| Crystal | Space group | Case | Theory | Remark | Result | observed |
|---|---|---|---|---|---|---|
| Fe3Co2Ir2Cu | P4mm | 1:1 superlattice | DFT-PBEsol | - | density 12.75 g/cm³; mean nearest-neighbour (NN) spacing 2.455 Å; unit-cell edge length a 4.056 Å; cell length c 5.808 Å; mean nearest-neighbour (NN) distance of iridium for a coordination number of 12 2.663 Å; mean nearest-neighbour (NN) distance of cobalt for a coordination number of 12 2.574 Å | - |
| MgAu3 | Pmmn | - | DFT-r2SCAN | - | mean atomic volume 17.3 Å^3/atom | MgAu3 (Cmcm): volume = 16.92 Å³/atom (diffraction) |
| rutile SnO2 | P42/mnm | - | DFT-HSE06 | - | mean atomic volume 12.1 Å^3/atom | volume = 11.92 Å³/atom (diffraction) |
| TaCuNiPd | P21/m | 1:1 superlattice | MS-PBEl | - | D(E) averaged from about 0.4 eV below to about 0.4 eV above EF 0.561 states/eV per atom | - |
| BeAlGaTe4 | I-4 | 1 + 1 superlattice | DFT-HSE06 | - | density 5.074 g/cm³; mean nearest-neighbour (NN) spacing 2.518 Å; unit-cell edge length a 5.854 Å; cell length c 11.77 Å; mean nearest-neighbour (NN) distance of aluminum for a coordination number of 4 2.627 Å; mean nearest-neighbour (NN) distance of gallium for a coordination number of 4 2.647 Å | - |
| CaYSeS | P4/mmm | 1:1 superlattice | MACE-MPA-0 (machine-learned potential) | - | polycrystalline shear modulus in the Voigt-Reuss-Hill approximation 43.67 GPa; Hill Young's modulus EH 107.6 GPa; elastic stiffness coefficient c11 121.5 GPa; elastic stiffness coefficient c12 59.48 GPa; elastic stiffness coefficient c13 21.67 GPa; elastic stiffness coefficient c33 154.7 GPa | - |
| TaNb3Ni4 | I4mm | - | DFT-r2SCAN | - | mean atomic volume 14.4 Å^3/atom | - |
| Hf2InN | R-3m | - | vdW-DF2 | doubtful: it includes the strain energy of another functional's geometry | E_f -0.85 eV/atom | - |
| Hg2SnGeP4 | I-4 | - | DFT-PBEsol | - | calculated energy band gap 0.00 eV | - |
| Cu3Ag3Al2 | Pmm2 | 1:1 superlattice | SevenNet-l3i5 (machine-learned potential) | - | E_f -0.08 eV/atom | - |
| Zr4CoRh | P4/mmm | 1 + 1 superlattice | revTPSS | - | D(E) averaged from about 0.4 eV below to about 0.4 eV above EF 0.947 states/eV per atom; spin polarisation near the Fermi level -0.22 %; largest atomic spin magnetic moment 1.116 μB | - |
| EuZnSi | P63/mmc | - | r2SCAN+SOC | - | total magnetic moment per atom 2.33 Bohr magnetons per atom | - |